First-principles data

monoclinic SbAsF6 (Pm) was studied in PET-MAD-S 1.6+D3(BJ) (machine-learned potential) (remark: doubtful: it relaxed to a cell whose proportions differ from the given one's by over 8%; without LO-TO splitting), where its highest zone-center phonon equals 649 cm⁻¹.
hexagonal Ta2VN3 (P-6) was studied in PET-OMAD-S (machine-learned potential) (remark: without LO-TO splitting), where its highest zone-center phonon equals 702 cm⁻¹.
hexagonal WMoSe2Te2 (P-6m2) was studied in optB88-vdW (remark: without LO-TO splitting), where its highest zone-center phonon equals 280 cm⁻¹.
rhombohedral ZrTaW2Mo4 (R-3m) was studied in PET-OMat-S (machine-learned potential) (remark: without LO-TO splitting), where its highest zone-center phonon equals 243 cm⁻¹.
W2MoSi6 (C222) (-0.75% biaxial strain in the (001) plane) was studied in PBEsol (remark: without LO-TO splitting), where its highest zone-center phonon equals 422 cm⁻¹.
NiAs-type SnCu was studied in PET-MAD-S 1.6 (machine-learned potential) (remark: without LO-TO splitting), where its highest zone-center phonon equals 224 cm⁻¹.
monoclinic SbNbO4 (P21/c) (relaxed from P-1) was studied in PBEsol (remark: without LO-TO splitting), where its highest zone-center phonon equals 860 cm⁻¹.
Within optB88-vdW, a sheet of PtTe2 (remark: without LO-TO splitting) is found to have a highest zone-center phonon of 174 cm⁻¹.
hexagonal SrAuBi (P63/mmc) ((10-10) in-plane biaxial strain of -0.5%) was studied in PBE (remark: without LO-TO splitting), where its highest zone-center phonon equals 120 cm⁻¹.
rhombohedral ZnCdGaSc3O8 (R3m) was studied in MACE-MPA-0 (machine-learned potential) (remark: without LO-TO splitting), where its highest zone-center phonon equals 635 cm⁻¹.
Within PBEsol, CsCl (F-43m) (remark: without LO-TO splitting) is found to have a highest zone-center phonon of 113 cm⁻¹. Measurements on CsCl (Pm-3m) find a highest zone-centre phonon of 101 cm⁻¹ (film, far-infrared transmission).
hexagonal Ga2SeS (P63mc) (uniaxial strain ε = +1% along [1-100]) was studied in PBE+D3(BJ) (remark: without LO-TO splitting), where its highest zone-center phonon equals 332 cm⁻¹. When unstrained GaSe0.5S0.5 (alloy, layered hexagonal, P63/mmc) is measured, the highest zone-centre phonon is 340 cm⁻¹ (Raman spectroscopy).